First-principles data

Crystal & Space group & Functional & Result & observed \\
\hline
triclinic Zn2(Se2O4)(SeO3) & P1 & r²SCAN+rVV10 & magnetization M 0.0 μB/atom & - \\
wurtzite ZnTe & P63mc & r²SCAN+rVV10 & mean atomic volume 28 Å³/atom & volume 27.59 Å³/atom (diffraction) \\